DFT results

DFT (PBEsol) predicts that Li₄AgBr₅ in #160 has an elastic tensor component C13 of 16.93 GPa, an elastic tensor component C33 of 34.21 GPa, an elastic tensor component C44 of 5.05 GPa, a Hill-averaged Poisson ratio of 0.386, a longitudinal wave velocity of the polycrystalline aggregate of 2.888 km/s and a polycrystalline shear wave velocity of 1.244 km/s.
PET-OMAD-S+D3(BJ) (machine-learned potential) gives Be2SSe in I-42d (+0.8% uniaxial strain along [100]) a mean phonon thermal conductivity κph at a temperature of 300 K of 65.11 W/m·K, a κL perpendicular to c at 300 K of 64.88 W/m·K, a κL,c(300 K) of 65.56 W/m·K and an average lattice thermal conductivity of the isotopically pure crystal at 300 K of 85.30 W/m·K.
DFT-LDA predicts that platinic oxide in #186 ((0001) in-plane biaxial strain of +2%, no out-of-plane cell relaxation) has a calculated smallest direct gap of 1.788 eV.
optB86b-vdW gives NaRhTe₂ in #164 a heat of formation of -0.6 eV per atom.
PET-OMat-S (machine-learned potential) predicts that LaZrC in #59 has a compression modulus of 34 GPa.
DFT (PBEsol) predicts that TaVFe₄Ga₂ in #139 has a lowest zone-center optical phonon frequency (negative if imaginary) of 107.2 1/cm.
DFT-LDA predicts that In2Al2P3As in R3m (+3% biaxial strain in the (0001) plane) has a strain energy per atom of 19.34 meV/atom and a mean in-plane stress (negative in compression) of 4.304 GPa.
HSE06 hybrid DFT gives Cd₄S₂SeTe in #99 a calculated bandgap energy of 0.0 eV.
PET-OMat-S (machine-learned potential) gives ZrPt2Ag in P4/mmm an elastic tensor component C44 of 57.44 GPa and a Hill-averaged Poisson ratio of 0.353.
In experiments on unstrained SiO2 (P3221), the volume is 12.56 Å³/atom (diffraction). HSE06 hybrid DFT gives silicon(IV) oxide in #5 (biaxially strained by -1.6% in the (010) plane) a volume per atom of 15 Å3/atom.
r²SCAN+rVV10 gives Zr₂SnS₆ in #12 a mean nearest-neighbour (NN) distance of zirconium for a coordination number of 6 of 2.571 Å.
r²SCAN+D3(BJ) predicts that PdGeS₄ in #12 has a harmonic mean of the directional hole effective masses of 0.811 mₑ.
DFT-LDA predicts that InAl2P3 in Immm has a lowest zone-center optical phonon frequency (negative if imaginary) of 83.78 1/cm.
r2SCAN meta-GGA gives C15 NbCo₂ in #227 (biaxially strained by +1% in the (001) plane) a density of states within about 0.2 eV of the Fermi energy of 1.502 states/eV per atom, a strain energy per atom of 3.281 meV/atom and a mean in-plane stress (negative in compression) of 4.017 GPa.
r2SCAN meta-GGA predicts that TlSbF₄ in #5 has a density ρ of 5.712 g/cm³, an average nearest-neighbor distance of 2.115 Å, a cell length a of 7.782 Å, a lattice constant b of 4.869 Å, a c of 6.377 Å and an angle β between the conventional lattice vectors a and c of 104.6 °.
DFT (PBEsol) gives Zr₃RhGa₅ in #189 a volume per atom of 17 Å3/atom.
rev-vdW-DF2 gives palladium(IV) oxide in #186 (biaxially strained by +0.5% in the (0001) plane) a lowest zone-center optical phonon frequency (negative if imaginary) of 35.43 1/cm, a mean phonon thermal conductivity κph at a temperature of 300 K of 174.3 W/m·K, a κL perpendicular to c at 300 K of 259.7 W/m·K, a κL,c(300 K) of 3.443 W/m·K and an average lattice thermal conductivity of the isotopically pure crystal at 300 K of 209.7 W/m·K.
HISS predicts that In₂Ga₂STeSe₂ in #6 (remark: doubtful: it includes the strain energy of another functional's geometry) has an alloy formation enthalpy from the Pm parent compounds In₂Ga₂SSe₃ and In₂Ga₂STe₃ of 7.341 meV/atom.
r2SCAN meta-GGA gives Ru₂Co₃Ag in #123 a density ρ of 10.31 g/cm³, an average nearest-neighbor distance of 2.588 Å, a cell length a of 2.638 Å, a c of 11.26 Å and a mean Co-site bond distance (CN = 12) of 2.645 Å.
Measurements on unstrained VSb2 (I4/mcm) find a volume of 20.18 Å³/atom (293 K, diffraction). PET-OMat-S (machine-learned potential) gives VSb2 in I4/mcm (-2% biaxial strain in the (110) plane) a volume per atom of 20 Å3/atom.
r²SCAN+rVV10 gives plumbous oxide in #62 (remark: doubtful) a largest Pb–ligand distance in the first coordination shell of 2.354 Å.
r²SCAN+D3(BJ) gives LaIBr2 in Cmc21 a heat of formation of -2.4 eV per atom.
PET-OMAD-S (machine-learned potential) predicts that Ca₃Mg in #194 has a Hill shear modulus of 8.02 GPa, a Young's modulus (Voigt–Reuss–Hill average) of 21.23 GPa, an elastic tensor component C11 of 31.88 GPa, an elastic tensor component C12 of 17.82 GPa, an elastic tensor component C13 of 9.90 GPa and an elastic tensor component C33 of 41.68 GPa.
TPSSh predicts that Ca₂SnTe₃ in #164 has a calculated bandgap energy of 1.8 eV.
HSE03 predicts that Ag₂CuMg in #25 (remark: without LO-TO splitting) has a highest Γ-point phonon frequency of 247 1/cm.
HSE06 hybrid DFT predicts that HfZrV₂Ge₂ in #107 has a density of states within about 0.2 eV of the Fermi energy of 0.361 states/eV per atom, a Hill shear modulus of 88.32 GPa, a Young's modulus (Voigt–Reuss–Hill average) of 224.7 GPa, an elastic tensor component C11 of 222.3 GPa, an elastic tensor component C12 of 168.5 GPa and an elastic tensor component C13 of 92.57 GPa.
PET-OMat-S (machine-learned potential) predicts that CaYPt₂ in #123 has a volume per atom of 22 Å3/atom.
r2SCAN meta-GGA gives BaMoSbO₆ in #149 a lowest zone-center optical phonon frequency (negative if imaginary) of 84.47 1/cm.
SevenNet-l3i5 (machine-learned potential) predicts that Mg₄TaNbN₆ in #8 (under 7.5 GPa pressure) has a volume per atom of 12 Å3/atom.
DFT (PBEsol) predicts that Mn₅SbAs₄ in #71 has a heat of formation of 0.0 eV per atom.
PET-MAD-S 1.6 (machine-learned potential) gives Ba₂MgCdZn₂Se₆ in #12 a volume per atom of 26 Å3/atom.
HSE06 hybrid DFT gives AgInI₄ in #82 (under 3 GPa pressure) a cell length a of 6.049 Å, a c of 11.77 Å, a density ρ of 5.633 g/cm³, an average nearest-neighbor distance of 2.725 Å and a mean I-site bond distance (CN = 2) of 2.747 Å.